Simulation summary

Crystal & Symmetry & lab value & Functional & Remark & ΔH$_f$ [eV/atom] \\
\hline
Mg$_2$Ni$_2$Al & Immm & - & GGA-PBEsol & - & -0.3 \\
Au$_4$Li$_3$ & Immm & - & optB88-vdW & doubtful: it includes the strain energy of another functional's geometry & -0.5 \\
Pb$_4$Si$_7$C & P3m1 & - & DFT-LDA & doubtful: it includes the strain energy of another functional's geometry & 0.7 \\
Ti$_2$WC$_2$ & P4/mbm & - & vdW-DF2 & - & -0.4 \\
niobium diboride & R$\bar{3}$m & NbB2 (hexagonal, P6/mmm): formation enthalpy -246.9 kJ/mol & RPA@r²SCAN & - & -0.7 \\
1T-germanium disulphide & - & GeS2 (P21/c): formation enthalpy -125 kJ/mol (at 298 K, by fluorine bomb calorimetry) & PET-OMat-S (machine-learned potential) & doubtful: it includes the strain energy of another functional's geometry & -0.2 \\
Lu$_3$TiSn$_2$N$_2$ & P3m1 & - & r²SCAN & - & -1.2 \\
InGaMgS$_4$ & R3m & - & SevenNet-l3i5 (machine-learned potential) & - & -0.8 \\